We ran RPA@r²SCAN on IrAl (P4/mmm, tetragonal) and found that its formation enthalpy is -0.99 eV atom⁻¹. In experiments on IrAl (Pm-3m), the formation enthalpy is -185.5 kJ/mol (powder, direct synthesis calorimetry). We ran HSE12 on AuIn3As2Te2 (P-4m2, tetragonal) and found that its theoretical bandgap is 0.19 eV. We ran r²SCAN on InAl2P2Sb (Imm2, orthorhombic) and found that its electron effective mass m* is 0.34 m_0. We ran PBEsol on SnGe3C2 (P3m1, trigonal) and found that its incompressibility is 99 GPa. When CuAl6 (C2/m) is calculated with EAM (force field), the V/N is 16.0 Å³ per atom. We ran G0W0+BSE on PbZrO3 (R-3c, rhombohedral) and found that its RI at 589 nm (incl. excitons) is 2.711. In experiments on PbZrO3 (Pbam), the refractive index is 2.16 (at 589 nm, least principal value). When Zr4AgGa (I422) (-0.8% uniaxial strain along [100]) is calculated with PBEsol (remark: without LO-TO splitting), the highest-frequency Γ mode without LO–TO splitting is 266 cm-1. When Ge2SSe3 (Cm, monoclinic) (-1.2% biaxial strain in the (001) plane) is calculated with HSE06+D3(BJ), the theoretical Eg^dir is 2.166 eV, the energy difference ΔE with respect to the unstrained lattice is 1.706 meV/atom and the mean in-plane stress (negative in compression) is -0.869 GPa. We ran HISS on ScRhPdCd (F-43m, cubic) and found that its DOS within ~0.2 eV of EF is 0.435 states/eV per atom and its ⟨vF⟩ is 4.745 10⁵ m/s. We ran r²SCAN on CdHg3ZnSe5 (Imm2, orthorhombic) (at 2 GPa) and found that its longest Cd–X distance (X = first-shell neighbor) is 2.617 angstrom and its (V − V0)/V0 is -3.414 %. When Pt3Au2 (P-3m1, trigonal) is calculated with r²SCAN, the formation enthalpy is 0.05 eV atom⁻¹. When LaSi2Sb (P4/mmm, tetragonal) is calculated with HSE06, the theoretical bandgap is 0.00 eV. We ran TM on CsKPdI2Cl2 (P2/m, monoclinic) and found that its V/N is 35.8 Å³ per atom. We ran HSE06 on MgTa2C (R-3m, rhombohedral) and found that its V/N is 15.6 Å³ per atom. When CsLiSnBr4Cl2 (C2) (-3% biaxial strain in the (001) plane) is calculated with WC, the energy difference ΔE with respect to the unstrained lattice is 4.162 meV/atom and the mean in-plane stress (negative in compression) is -0.670 GPa. We ran r²SCAN on HfTiPd2W2 (Imm2, orthorhombic) and found that its DOS within ~0.2 eV of EF is 0.951 states/eV per atom. When Ni2RhAl (P4/mmm, tetragonal) is calculated with r²SCAN, the formation enthalpy is -0.46 eV atom⁻¹. We ran LAK on MgZn3Se3Te (Cm) (remark: doubtful: it includes the strain energy of another functional's geometry) and found that its enthalpy of mixing ΔH_mix from the Cm end members Zn4Se3Te and Mg4Se3Te is 6.370 meV/atom. When SrCu2SiS4 (I-42m, tetragonal) is calculated with HISS (remark: without LO-TO splitting), the highest-frequency Γ mode without LO–TO splitting is 548 cm-1. We ran HSE06+D3(BJ) on W3MoS5Se3 (P3m1, trigonal) (-0.8% uniaxial strain along [11-20]) and found that its minimum optical phonon frequency ω_min at the Γ point (imaginary modes negative) is 22.75 cm-1. When CuPt4 (I4/m) (+0.8% biaxial strain in the (001) plane) is calculated with HSE06, the DOS within ~0.2 eV of EF is 0.616 states/eV per atom, the energy difference ΔE with respect to the unstrained lattice is 0.889 meV/atom and the mean in-plane stress (negative in compression) is 1.361 GPa. When LiCu3 (Pmm2) (on the lattice of PdCu3) is calculated with PBEsol, the DOS within ~0.2 eV of EF is 0.315 states/eV per atom, the free-carrier plasma energy averaged over all directions is 7.175 eV and the orientation-averaged ρλ product is 8.682 10⁻¹⁶ Ω m². We ran r²SCAN on NaPbTeF (P4/nmm, tetragonal) (at 6 GPa) and found that its a is 4.299 angstrom, its cell parameter along the c axis is 9.497 angstrom, its density is 7.131 g/cc, its mean nearest-neighbour distance is 2.734 angstrom and its average Na-site bond length (8 nearest neighbors) is 2.992 angstrom. We ran HSE06 on CdZn5S4Te2 (Cm, monoclinic) and found that its theoretical Eg^dir is 1.764 eV. When Y3NiAg2 (P4/mmm) is calculated with HSE06, the formation enthalpy is -0.34 eV atom⁻¹. When Ba2SrNBi (P4/mmm) is calculated with HSE06, the V/N is 32.3 Å³ per atom. We ran PBEsol on wurtzite MgSe and found that its κl,avg (300 K) is 16.04 W m⁻¹ K⁻¹, its lattice thermal conductivity perpendicular to the c axis at 300 K is 15.07 W m⁻¹ K⁻¹, its lattice thermal conductivity κL along c at 300 K is 17.97 W m⁻¹ K⁻¹ and its isotopically pure lattice thermal conductivity κ_pure at 300 K, averaged over x, y and z is 17.10 W m⁻¹ K⁻¹. When Cu2CdGeSeTe3 (Cm, monoclinic) is calculated with r²SCAN, the V/N is 27.2 Å³ per atom. We ran SG4 on Sn3GeSi2 (Imm2, orthorhombic) and found that its formation enthalpy is 0.12 eV atom⁻¹. We ran PBEsol+D3(BJ) on In6TeS5 (Cm) and found that its V/N is 26.7 Å³ per atom. When SrZnC2O6 (R-3, rhombohedral) (+1.5% biaxial strain in the (10-10) plane, other dimensions held) is calculated with HSE06, the theoretical bandgap is 5.93 eV. We ran mBEEF on γ′-NbCo3 and found that its DOS within ~0.2 eV of EF is 0.675 states/eV per atom and its ⟨vF⟩ is 3.091 10⁵ m/s.